Computed values

In4S5Te [C2/m, #12] by PET-OMAD-S (machine-learned potential) -> K0 45 GPa
Li2Na2Cs4TeSe3 [Fmm2, #42], at 4.5 GPa by GGA-PBEsol -> wavenumber of the lowest-lying optical phonon at the Brillouin zone centre (negative if imaginary) 50.67 cm⁻¹
Al2B3P4Sb [R3m] by r2SCAN+SOC -> E_form -0.2 eV atom⁻¹
AuBa2As [R3m, #160] by r²SCAN -> electron effective mass m* 0.42 m_0
ZnMg3O4 [Pmmm, #47] by r²SCAN -> volume per atom 9 A^3/atom
Zn2CdS3 [Imm2, #44] by r²SCAN (remark: without LO-TO splitting) -> highest optical phonon frequency at Γ 326 cm⁻¹
Ru2ScSrGe2 [P4mm, #99] by GGA-PBEsol -> K0 65 GPa
HgCd4Te5 [I-4m2, #119] by HSE -> calculated band gap Eg 1.1 eV; vs observed: HgCd4Te5 (alloy, F-43m): band gap 1.05 eV (300 K, optical transmission)
Cu2Ag3V [P4/mmm, #123] by GGA-PBEsol (remark: not the ground state; doubtful) -> (ρλ)_ab 8.418 10⁻¹⁶ Ω m², ρλ along the c-axis 14.22 10⁻¹⁶ Ω m², νH 0.345, vL (polycrystal) 4.720 km s⁻¹, polycrystalline shear wave velocity 2.297 km s⁻¹, θD^el 316.7 K
GaAl3P2As2 [Cmm2] by PET-OMAD-S (machine-learned potential) -> volume per atom 22 A^3/atom
YNaSSe [R3m, #160] by GGA-PBEsol (remark: without LO-TO splitting) -> highest optical phonon frequency at Γ 258 cm⁻¹
La4Al3GaO12 [P-1] by SevenNet-0 (machine-learned potential) (remark: doubtful: the cell is unstable against strain in DFT) -> G_VRH 84.21 GPa, VRH-averaged elastic modulus E 215.7 GPa, νH 0.281, vL (polycrystal) 6.499 km s⁻¹, polycrystalline shear wave velocity 3.588 km s⁻¹, θD^el 528.9 K